First-principles data

According to DFT (r2SCAN), CaZn5Te6 [P3m1] has an average volume per atom of 30.7 Å³ per atom. Experimentally, CoSb3 (Im-3) at ambient pressure has a volume of 23.69 Å³/atom (diffraction). At the DFT-PBEsol level, CoSb<sub>3</sub> skutterudite (at 1 GPa) shows an average volume per atom of 22.4 Å³ per atom. According to r²SCAN+rVV10, In<sub>4</sub>Al<sub>2</sub>P<sub>3</sub>As<sub>3</sub> [P3m1, #156] (at 4 GPa) has an average volume per atom of 23.7 Å³ per atom. According to rev-vdW-DF2, HfPt<sub>3</sub>S<sub>3</sub>Se<sub>5</sub> [Pm, #6] has an average volume per atom of 21.6 Å³ per atom. At the DFT-PBEsol level, BaLaTi2O6 [P4/mmm] shows an average volume per atom of 12.2 Å³ per atom. According to hybrid DFT (HSE06), FePdNi2B2 [Fmm2] (remark: not the ground state) has an average volume per atom of 9.8 Å³ per atom. At the hybrid DFT (HSE06) level, MgCd<sub>4</sub>S<sub>2</sub>Te<sub>3</sub> [R3m, #160] shows an average volume per atom of 30.8 Å³ per atom. At the DFT (r2SCAN) level, the strontium silver phosphide SrAg<sub>2</sub>P<sub>4</sub> [I4/mmm, #139] shows an average volume per atom of 21.9 Å³ per atom. In the lab, Ba2CdS3 (Pnma) shows a volume of 27.77 Å³/atom (diffraction). At the MACE-MPA-0 (machine-learned potential) level, the barium cadmium sulfide Ba<sub>2</sub>CdS<sub>3</sub> [Immm, #71] shows an average volume per atom of 29.2 Å³ per atom. At the MS-B86bl level, the magnesium scandium boride MgSc<sub>2</sub>B<sub>6</sub> [P6/mmm, #191] shows an average volume per atom of 10.1 Å³ per atom. In experiments on KTaO3 (Pm-3m), the volume is 12.69 Å³/atom (298 K, diffraction). At the optPBE-vdW level, cubic perovskite KTaO<sub>3</sub> shows an average volume per atom of 13.1 Å³ per atom. At the DFT (LDA) level, the barium zirconium nitride BaZrN<sub>2</sub> [P4/nmm, #129] shows an average volume per atom of 17.4 Å³ per atom. Experiment gives SrTiO3 (Pm-3m) a volume of 11.91 Å³/atom (diffraction). At the MACE-MPA-0 (machine-learned potential) level, the strontium titanium oxide SrTiO<sub>3</sub> [P2<sub>1</sub>/m, #11] shows an average volume per atom of 16.5 Å³ per atom. At the DFT-PBEsol level, MgTi<sub>2</sub>O<sub>4</sub> spinel [Fd-3m, #227] (+2% uniaxial strain along [001]) shows an average volume per atom of 10.7 Å³ per atom. According to PET-OMat-S (machine-learned potential), Rb<sub>2</sub>WO<sub>2</sub>F<sub>4</sub> [C2/m, #12] has an average volume per atom of 18.2 Å³ per atom. According to DFT (r2SCAN), NbZr<sub>2</sub>CN<sub>2</sub> [Imm2, #44] has an average volume per atom of 11.9 Å³ per atom. According to PET-MAD-S 1.6 (machine-learned potential), intermetallic TiNbRu [I4mm, #107] has an average volume per atom of 16.0 Å³ per atom. Experiment gives Y6WO12 (R-3) a volume of 13.45 Å³/atom (diffraction). At the BEEF-vdW level, Y6WO12 [R-3] shows an average volume per atom of 13.9 Å³ per atom. According to MS0, the scandium rhodium platinum boride ScRh<sub>2</sub>PtB [P4/mmm, #123] has an average volume per atom of 13.9 Å³ per atom. According to r²SCAN+D3(BJ), InGa<sub>2</sub>Te<sub>2</sub>Se [Cm, #8] (+3% biaxial strain in the (001) plane) has an average volume per atom of 32.0 Å³ per atom. According to BEEF-vdW, PbSnSeS [Pmm2, #25] (+3% biaxial strain in the (100) plane) has an average volume per atom of 30.0 Å³ per atom. According to PBE0, Mg<sub>6</sub>SeTe<sub>5</sub> [R3, #146] (+3% biaxial strain in the (10-10) plane) has an average volume per atom of 33.5 Å³ per atom. According to DFT (r2SCAN), Cd<sub>5</sub>HgS<sub>2</sub>Te<sub>4</sub> [P3m1, #156] has an average volume per atom of 31.8 Å³ per atom. According to HSE12s, intermetallic RhPt<sub>2</sub>Zn [P4/mmm, #123] has an average volume per atom of 14.3 Å³ per atom.